DFT results

crystal	space group	case	expt.	theory	remark	result
Ag₂BeGeS₄	I-4	-	-	PBEsol	without LO-TO splitting	ω_max(Γ) 526 cm⁻¹
Al₄Fe₃MnY₂C₂	Fmmm	-	-	PBEsol	-	formation energy from the elements -0.39 eV atom⁻¹
Sn₂Ge₂Te₅Se₃	P1	-	-	HISS	doubtful: it relaxed to a cell whose proportions differ from the given one's by over 8%	calculated bandgap 1.08 eV
Mo3Al	Immm	-	-	r2SCAN	-	cell volume per atom 15.4 Å³/atom
cubic pyrochlore Ta₂Ca₂O₇	-	uniaxially strained by -4.5% along [111], zero transverse strain	unstrained Ta2Ca2O7 (monoclinic weberite polytype): static permittivity = 22.6 (ceramic, microwave frequency, corrected for porosity)	PBEsol	doubtful	static dielectric constant ε_0 71.6
orthorhombic NbKO₃	-	+1.6% biaxial strain parallel to (010)	unstrained NbKO3 (Amm2): volume = 12.94 Å³/atom (diffraction)	PBEsol	-	cell volume per atom 13.1 Å³/atom
AuHfSc₂	P4/mmm	-	-	LDA	-	lowest zone-center optical phonon frequency (negative if imaginary) 89.57 cm⁻¹
Mg4ZnS3Se2	R3m	+1% biaxial strain in the (0001) plane	-	HSE06	-	calculated E_g (direct) 3.232 eV
Ca3CdO4	Pmmm	-1% biaxial strain in the (001) plane	-	PBEsol	-	static dielectric constant ε_0 15.8
K2HSI	P21/m	-	-	r2SCAN	-	mean clamped-ion dielectric constant 2.724; directionally averaged long-wavelength refractive index 1.651
Sn₂O₃	C2/m	+1% biaxial strain parallel to (001)	-	HSE06+D3(BJ)	-	calculated bandgap 1.97 eV
SnLaSbS₆	P312	-	-	MACE-MPA-0 (machine-learned potential)	without LO-TO splitting	ω_max(Γ) 296 cm⁻¹
LaSb₂O₄I	P4/mmm	-	-	HSE06	-	calculated E_g (direct) 1.882 eV; harmonic average of the effective mass of holes over crystal directions 0.549 m₀; single-crystal elastic constant C11 165.6 GPa; single-crystal elastic constant C12 72.82 GPa; single-crystal elastic constant C13 31.63 GPa; single-crystal elastic constant C33 82.56 GPa
Co₂CaGeP	I4mm	with the lattice vectors of SrCo₂GeP	-	PBEsol+DMFT	-	largest persistent d-electron local moment in the paramagnet 0.138 Bohr magnetons; largest instantaneous d-shell moment m_inst 1.399 Bohr magnetons; quasiparticle mass enhancement 1.236
Cd₄SSe₂Te	R3m	+2% biaxial strain parallel to (10-10)	-	LDA	-	cell volume per atom 28.6 Å³/atom
Cu₄Zr₃Si₂	P-62m	-	-	optB88-vdW	-	average DOS within approximately ±0.2 eV of the Fermi level 0.394 states/eV per atom
HfPtNiCu	Pmmm	-	-	HSE03	-	cell volume per atom 14.5 Å³/atom
ordered In₀.₇₅Al₀.₂₅N	Cm	-	-	HSE06	-	cell volume per atom 14.7 Å³/atom
L12 Co₃Cr	Pm-3m	-	-	HSE06	doubtful: the cells may be in different spin or electronic states, so their differences needn't come from the stated change	average DOS within approximately ±0.2 eV of the Fermi level 0.230 states/eV per atom; spin polarisation in the vicinity of the Fermi level -76.90 %; largest atomic spin magnetic moment 3.489 Bohr magnetons
K₂RbP	Fm-3m	-	-	PBEsol+D3(BJ)-ATM	-	cell volume per atom 28.8 Å³/atom
MgRb₂I₂Cl₂	I4/mmm	-	-	PBEsol	doubtful: the cell and its end members may not have kept one structure	mixing energy relative to Rb₂MgI₄ and Rb₂MgCl₄ in the I4/mmm structure 68.56 meV per atom
PdB	Cmcm	-	-	HISS	-	cell volume per atom 10.2 Å³/atom
BaSb₂B₂O₇	R32	-	-	PBEsol	-	static dielectric constant ε_0 16.8
In₆As₅N	P31m	+1% biaxial strain parallel to (10-10)	-	CHGNet 0.3.0+D3(BJ) (machine-learned potential)	without LO-TO splitting	ω_max(Γ) 347 cm⁻¹
Co2Fe3	C2/m	-1.2% biaxial strain in the (001) plane	-	PBEsol	without LO-TO splitting	ω_max(Γ) 320 cm⁻¹
Fe	Fm-3m	under 7.5 GPa	Fe (Fm-3m) at ambient pressure: volume = 11.58 Å³/atom (diffraction)	LDA	doubtful	cell volume per atom 9.4 Å³/atom
PtNiV₆	Pm-3	-	-	WC	-	average DOS within approximately ±0.2 eV of the Fermi level 1.416 states/eV per atom
YAlSe3	P3m1	-	-	PBE0	-	calculated E_g (direct) 2.517 eV
HfTi₃C₃N	Amm2	-	-	r2SCAN	-	formation energy from the elements -1.28 eV atom⁻¹
VRhBa₂O₆	Fm-3m	-	-	LDA	-	Hill shear modulus 101.4 GPa; VRH Young's modulus 260.9 GPa; single-crystal elastic constant C11 328.1 GPa; single-crystal elastic constant C12 141.2 GPa; single-crystal elastic constant C44 107.1 GPa
AgPdO₂	Pmmm	-1% biaxial strain parallel to (001)	-	BEEF-vdW	-	lowest zone-center optical phonon frequency (negative if imaginary) 102.8 cm⁻¹
Cu₃YB₂	P6/mmm	-	-	r2SCAN	-	cell volume per atom 11.9 Å³/atom